Formula, Space group, System, Method, Result, lab value
cubic perovskite cesium cadmium chloride, -, at p = 1.5 GPa, r2SCAN, length of lattice vector a 5.194 Å; ρ 4.168 g cm⁻³; mean NN distance 2.812 Å; shortest center-to-vertex distance in the Cl coordination polyhedron 2.597 Å; maximum distance from Cl to its first-shell neighbors 2.597 Å; volume change -3.711 %, "CsCdCl3 (P63/mmc) at ambient pressure: density 3.96 g/cm³ (single crystal, measured density); CsCdCl3 (Pm-3m) at ambient pressure: a = 5.2 Å (diffraction)"
hcp hafnium, P6_3/mmc, under biaxial strain of +1% in the (0001) plane, PBEsol, length of lattice vector a 3.191 Å; cell parameter along the c axis 4.964 Å; ρ 13.54 g cm⁻³; mean NN distance 3.091 Å; shortest center-to-vertex distance in the Hf coordination polyhedron 3.091 Å; maximum distance from Hf to its first-shell neighbors 3.191 Å, "unstrained Hf (P63/mmc): a = 3.195, c = 5.051 Å; unstrained Hf (hcp, P63/mmc): density 13.29 g/cm³ (298 K)"
rock-salt KBr, Fm-3m, -, PBEsol, length of lattice vector a 6.556 Å; ρ 2.805 g cm⁻³; mean NN distance 3.278 Å; average distance from Br to its 6 nearest neighbors 3.278 Å, "a = 6.599 Å (rock salt), density 2.75 g/cm³ (NaCl type, 293 K, X-ray)"
graphite (carbon), P6_3/mmc, at p = 2 GPa, rev-vdW-DF2, length of lattice vector a 2.461 Å; cell parameter along the c axis 6.337 Å; ρ 2.400 g cm⁻³; mean NN distance 1.421 Å; shortest center-to-vertex distance in the C coordination polyhedron 1.421 Å; maximum distance from C to its first-shell neighbors 1.421 Å, "C (graphite (A9), P63/mmc) at ambient pressure: a = 2.46, c = 6.75 Å; C (graphite, P63/mmc) at ambient pressure: density 2.27 g/cm³"
In2AlP3, I-4m2, -, PBEsol, length of lattice vector a 4.058 Å; cell parameter along the c axis 17.19 Å; ρ 4.100 g cm⁻³; mean NN distance 2.461 Å, -
2H-SiC, P63mc, +2.4% uniaxial strain along [0001], PBEsol, length of lattice vector a 3.072 Å; cell parameter along the c axis 5.172 Å; ρ 3.151 g cm⁻³; mean NN distance 1.890 Å; shortest center-to-vertex distance in the C coordination polyhedron 1.890 Å; maximum distance from C to its first-shell neighbors 1.932 Å, "unstrained SiC (2H wurtzite, P63mc): density 3.2 g/cm³ (single crystal, X-ray density, X-ray diffraction); unstrained SiC (2H, P63mc): a = 3.08 Å (approximate value)"
cubic zinc sulfide, -, -, PBEsol, length of lattice vector a 5.356 Å; ρ 4.213 g cm⁻³; mean NN distance 2.319 Å; shortest Zn nearest-neighbor distance 2.319 Å, "a = 5.41 Å (cubic, 300 K), density 4.087 g/cm³ (cubic, 298 K)"
NbSiAs, P4/nmm, -, PBEsol, length of lattice vector a 3.475 Å; cell parameter along the c axis 7.876 Å; ρ 6.842 g cm⁻³; mean NN distance 2.595 Å; shortest center-to-vertex distance in the Nb coordination polyhedron 2.653 Å; maximum distance from Nb to its first-shell neighbors 2.811 Å, "a = 3.491, c = 7.899 Å"
nickeline (nickel arsenide), -, under biaxial strain of -1% in the (0001) plane, PBEsol, length of lattice vector a 3.564 Å; cell parameter along the c axis 4.988 Å; ρ 8.086 g cm⁻³; mean NN distance 2.406 Å; shortest center-to-vertex distance in the Ni coordination polyhedron 2.406 Å; maximum distance from Ni to its first-shell neighbors 2.494 Å, "unstrained NiAs (NiAs type, P63/mmc): a = 3.619, c = 5.034 Å (298 K); unstrained NiAs (niccolite, P63/mmc): density 7.57 g/cm³ (273 K)"
AlB2-type zirconium diboride, -, at p = 7.5 GPa, PBEsol, length of lattice vector a 3.128 Å; cell parameter along the c axis 3.471 Å; ρ 6.369 g cm⁻³; mean NN distance 2.039 Å; shortest center-to-vertex distance in the B coordination polyhedron 1.806 Å; maximum distance from B to its first-shell neighbors 1.806 Å, "ZrB2 (P6/mmm) at ambient pressure: a = 3.17, c = 3.53 Å, density 6.1 g/cm³ (pore-free)"
rocksalt hafnium carbide, -, -, PBEsol, length of lattice vector a 4.609 Å; ρ 12.92 g cm⁻³; mean NN distance 2.305 Å; average distance from Hf to its 6 nearest neighbors 2.305 Å, "a = 4.64 Å (powder, X-ray diffraction), density 12.67 g/cm³ (NaCl type, X-ray density)"
TiTaW2, Cmm2, -, PBEsol, length of lattice vector a 3.173 Å; lattice parameter b 4.538 Å; cell parameter along the c axis 9.008 Å; ρ 15.27 g cm⁻³; mean NN distance 2.715 Å, -
ordered In0.5Al0.5P, P-4m2, +1.6% uniaxial strain parallel to [110], PBEsol, length of lattice vector a 4.029 Å; cell parameter along the c axis 5.633 Å; ρ 3.700 g cm⁻³; mean NN distance 2.424 Å; shortest center-to-vertex distance in the P coordination polyhedron 2.389 Å; maximum distance from P to its first-shell neighbors 2.532 Å, -
zincblende boron phosphide, -, -, PBEsol, length of lattice vector a 4.520 Å; ρ 3.004 g cm⁻³; mean NN distance 1.957 Å, "a = 4.538 Å (sphalerite, 298 K, low-temperature form), density 2.97 g/cm³ (sphalerite, theoretical (X-ray) density)"
β-brass (CuZn), Pm-3m, -, PBEsol, length of lattice vector a 2.908 Å; ρ 8.701 g cm⁻³; mean NN distance 2.519 Å; shortest center-to-vertex distance in the Cu coordination polyhedron 2.519 Å; maximum distance from Cu to its first-shell neighbors 2.519 Å, "a = 2.956 Å (CsCl type (B2)), density 8.32 g/cm³ (zhanghengite, calculated from X-ray cell)"
rocksalt scandium monoselenide, -, -, PBEsol, length of lattice vector a 5.395 Å; ρ 5.243 g cm⁻³; mean NN distance 2.697 Å; shortest center-to-vertex distance in the Se coordination polyhedron 2.697 Å; maximum distance from Se to its first-shell neighbors 2.697 Å, "a = 5.398 Å (NaCl type, 298 K)"